Li2FeF6 (P42/mnm) by r2SCAN+U → mean Li half-cell voltage on discharge to 1.5 V 3.64 V, Li storage capacity down to 1.5 V 584 mAh/g, relative volume change upon reaction with lithium down to 1.5 V 14 %
SnCl₂ (Pmc2₁, orthorhombic) by r2SCAN+rVV10 → net spin moment 0.00 μ_B/atom
Mo₅SiB₂ (I4/mcm, tetragonal) by GGA-PBE → shear modulus G 143 GPa, Young's modulus of elasticity 364 GPa [experiment: shear modulus = 151 GPa (single crystal, isotropic average of single-crystal elastic constants), Young's modulus = 383 GPa (single crystal, isotropic average of single-crystal elastic constants)]
NaPb₂CoO₆ (P6₃/mcm, hexagonal) by r²SCAN → net spin moment 0.00 μ_B/atom
NdCrO3 (Pnma) by r2SCAN+U → maximal altermagnetic spin-splitting energy 0.09 eV, average altermagnetic (AM) splitting of opposite-spin bands 0.017 eV, E(lowest non-altermagnetic order) − E(lowest altermagnetic order) 7.2 meV per magnetic atom
LiAgMnS₂ (I2₁2₁2₁, orthorhombic) by BEEF-vdW → largest atomic magnetic moment 4.01 μ_B, magnetization 0.00 T, E(lowest non-FM order) − E(FM) -150 meV per magnetic atom
RbFeCl₃ (C2/c, monoclinic) by PBEsol+DMFT at 600 K → relative spectral weight of the magnetic ions at the poorer edge of that gap 93 %
FeCoAl₅ (Cm, monoclinic) by r²SCAN → bulk modulus B 121 GPa